{"formula": "Os2LaSi2", "sg": "I4/mmm", "xc": "r2SCAN meta-GGA", "atomic volume [Å³/atom]": 18.2}
{"formula": "Fe2BaO4", "sg": "C2", "xc": "r²SCAN+U", "atomic volume [Å³/atom]": 16.4, "expt.": "Fe2BaO4 (Cmc21): volume 15.40 Å³/atom (diffraction)"}
{"formula": "La2Be3N2", "sg": "Cmmm", "xc": "r2SCAN meta-GGA", "atomic volume [Å³/atom]": 15.5}
{"formula": "HgTl2O2", "sg": "P-3m1", "xc": "r²SCAN+rVV10", "atomic volume [Å³/atom]": 22.2}
{"formula": "NaV2O4", "sg": "Pmm2", "xc": "r²SCAN+U", "atomic volume [Å³/atom]": 11.8, "expt.": "NaV2O4 (C2/c): volume 11.58 Å³/atom (293 K, diffraction)"}
{"formula": "AuTeBr8", "sg": "P-1", "xc": "r²SCAN+D4", "atomic volume [Å³/atom]": 33.6, "expt.": "volume 33.77 Å³/atom (diffraction)"}
{"formula": "SrK4As2", "sg": "R-3m", "xc": "r²SCAN+rVV10", "atomic volume [Å³/atom]": 43.3}
{"formula": "Ac2Cs3Cl9", "sg": "R3m", "xc": "DFT (PBE)", "atomic volume [Å³/atom]": 42.0}
{"formula": "RhLi7", "sg": "Cmm2", "xc": "r2SCAN meta-GGA", "atomic volume [Å³/atom]": 16.1}
{"formula": "Tm4N2S3", "sg": "C2/m", "xc": "r2SCAN meta-GGA", "atomic volume [Å³/atom]": 20.1}
{"formula": "Mn2CsO4", "sg": "I-4", "xc": "r²SCAN+U", "atomic volume [Å³/atom]": 20.6}
{"formula": "Co2LiF6", "sg": "P42nm", "xc": "r²SCAN+U", "atomic volume [Å³/atom]": 10.8}
{"formula": "CuTi2", "sg": "I4/mmm", "xc": "DFT (PBE)", "atomic volume [Å³/atom]": 15.5}
{"formula": "FeNiNa2O4", "sg": "C2/m", "xc": "r²SCAN+U", "atomic volume [Å³/atom]": 10.2}
{"formula": "NiCsO2", "sg": "Pna21", "xc": "r²SCAN+U", "atomic volume [Å³/atom]": 17.7}
{"formula": "Ta2O3F4", "sg": "P21/m", "xc": "r²SCAN+rVV10", "atomic volume [Å³/atom]": 12.7}
{"formula": "Al7Se10", "sg": "R32", "xc": "HSEsol", "atomic volume [Å³/atom]": 25.2}
{"formula": "Li2CuF4", "sg": "C2/m", "xc": "r2SCAN meta-GGA", "atomic volume [Å³/atom]": 10.4}
{"formula": "TaI3Br2", "sg": "P-62c", "xc": "optB86b-vdW", "atomic volume [Å³/atom]": 42.0}
{"formula": "Zr2Cs3Cl9", "sg": "C2/m", "case": "no spin", "xc": "r²SCAN+rVV10", "atomic volume [Å³/atom]": 29.6}
{"formula": "Mn2CO6Se", "sg": "Pmn21", "xc": "r²SCAN+U", "atomic volume [Å³/atom]": 11.6}
{"formula": "Li3SbS4", "sg": "Pmn21", "xc": "r2SCAN meta-GGA", "atomic volume [Å³/atom]": 21.9}
{"formula": "NiRb2O3", "sg": "Cmcm", "xc": "r2SCAN meta-GGA", "atomic volume [Å³/atom]": 19.6}
{"formula": "AlTlCsF5", "sg": "P-6m2", "xc": "r2SCAN meta-GGA", "atomic volume [Å³/atom]": 19.1}
{"formula": "CrPbRb2Cl6", "sg": "P-1", "xc": "r²SCAN+rVV10", "atomic volume [Å³/atom]": 28.0}
{"formula": "Os6TaHfB", "sg": "P4/mmm", "xc": "r2SCAN meta-GGA", "atomic volume [Å³/atom]": 14.3}
{"formula": "Cs2Al2TeSe3", "sg": "C2/c", "xc": "HSEsol", "atomic volume [Å³/atom]": 32.8}
{"formula": "Ag2BiO3", "sg": "Pnn2", "xc": "r2SCAN meta-GGA", "atomic volume [Å³/atom]": 15.2, "expt.": "volume 15.10 Å³/atom (diffraction)"}
{"formula": "ordered BrClO", "sg": "Imma", "xc": "rev-vdW-DF2", "atomic volume [Å³/atom]": 21.9}
{"formula": "La2Ca2C", "sg": "R-3m", "xc": "r²SCAN+rVV10", "atomic volume [Å³/atom]": 33.0}
{"formula": "Tl3AsS4", "sg": "I-43m", "xc": "r²SCAN+rVV10", "atomic volume [Å³/atom]": 27.3, "expt.": "Tl3AsS4 (Pnma): volume 27.39 Å³/atom (diffraction)"}
{"formula": "Sn2MgF6", "sg": "P21/c", "xc": "r2SCAN meta-GGA", "atomic volume [Å³/atom]": 19.1}